First-principles data

At the r²SCAN, from the optical spectrum level, LuIrGe [#62] (wavelength: 633, thickness: 10) shows a plasma energy of the free electrons of 2.48 eV.
At the PBEsol, at 300 K with vibrations level, Mg2Ge3O6(OH)4 [#1] shows a volume at 300 K with vibrations by PBEsol of 8.29 Å³ per atom.
According to r²SCAN+U, Cr2TcO6 [P42/mnm] has a volume of 10.1 Å³/atom.
According to r²SCAN+rVV10, MgBe2N2 [#164] has a volume of 7.5 Å³/atom. In experiments on it, the volume is 7.70 Å³/atom (diffraction).
At the r2SCAN meta-GGA level, Cs2MnSnTe4 [#121] shows an energy of formation of -0.82 eV/atom.
According to DFT (PBEsol), NiAs-type NiTe [#194] has a volume of 17.7 Å³/atom. In the lab, it shows a volume of 18.15 Å³/atom (diffraction).
At the r2SCAN meta-GGA level, Sc2AsSe [#123] shows a shear modulus of 61 GPa and a Young's modulus of 149 GPa.
According to HSE06 hybrid DFT, Tb2BeS4 [#6] (remark: 4f levels left out) has a calculated band gap of 3.00 eV.